Simulation summary

According to PET-OMat-S (machine-learned potential), CuCoAl₂ in #225 has an average volume per atom of 12.4 Å³ per atom.

In experiments on unstrained SrTiO3 (Pm-3m), the volume is 11.91 Å³/atom (diffraction). According to r²SCAN, cubic SrTiO₃ (+1% equibiaxial strain in (001)) has an average volume per atom of 12.2 Å³ per atom.

According to DFT-LDA, ordered In₀.₇₅Ga₀.₂₅As in #160 (+0.8% equibiaxial strain in (0001)) has an average volume per atom of 26.4 Å³ per atom.

According to GGA-PBEsol, Ru₅Ni in #187 has an average volume per atom of 12.9 Å³ per atom.

According to EAM (force field), Ni3Pt in R-3m has an average volume per atom of 11.8 Å³ per atom.

According to DFT-LDA, Ba₃P in #193 (under an applied pressure of 4 GPa) has an average volume per atom of 33.2 Å³ per atom.

According to PBE+D3(BJ), WSnSeTe₃ in #156 has an average volume per atom of 25.4 Å³ per atom.

In experiments on V (Im-3m) at ambient pressure, the volume is 13.86 Å³/atom (diffraction). According to revPBE, V in #229 (under an applied pressure of 20 GPa) has an average volume per atom of 12.5 Å³ per atom.